First-principles data

Q: What does PET-OMAD-S+D3(BJ) (machine-learned potential) give for In2GaN3 (space group P-4m2)?
A: The shear modulus (Hill average) is 60.65 GPa, the Young's modulus (Hill average) is 160.5 GPa, the elastic constant C11 is 253.2 GPa, the elastic constant C12 is 71.01 GPa, the elastic constant C13 is 128.6 GPa and the elastic constant C33 is 201.0 GPa.

Q: What does CHGNet 0.3.0 (machine-learned potential) give for Fe₂AlB₂ MAB phase (+1.2% uniaxial strain along [100])?
A: The volume is 9.1 Å³/atom.
In experiments on unstrained Fe2AlB2 (Cmmm), the volume is 9.28 Å³/atom (diffraction).

Q: What does DFT (PBEsol) give for tetragonal titanium ruthenium nickel boride Ti₂Ru₄Ni₂B (space group No. 139)?
A: The density is 9.359 g/cm³, the mean distance to the nearest neighbour is 2.133 Å, the lattice constant a is 5.534 Å, the lattice constant c is 7.280 Å and the mean distance from the Ru site to its first shell of neighbours is 2.028 Å.

Task: estimate the r²SCAN+rVV10 result for monoclinic C₄H₉N₇ (space group No. 11) (at 8 GPa) (remark: doubtful).
Answer: hole mass (harmonic mean over directions) 4.355 m_e

Task: estimate the rev-vdW-DF2 result for orthorhombic C₄H₁₁NO₂Se (space group No. 31).
Answer: hole mass (harmonic mean over directions) 1.406 m_e

Task: estimate the vdW-DF-cx result for rhombohedral MgZn₄S₃Se₂ (space group No. 160).
Answer: formation energy -0.91 eV/atom

Task: estimate the r2SCAN meta-GGA result for Ba6SiGeO2 (space group I-42m) (+3% uniaxial strain along [110], other dimensions held).
Answer: mean distance to the nearest neighbour 2.875 Å, shortest distance from Ge to its first shell of neighbours 3.442 Å and longest distance from Ge to its first shell of neighbours 3.838 Å

Q: What does HSE06 hybrid DFT give for chalcostibite copper antimony disulphide (at 1.5 GPa)?
A: The volume is 20.4 Å³/atom.
Measurements on CuSbS2 (Pnma) at ambient pressure find a volume of 20.70 Å³/atom (diffraction).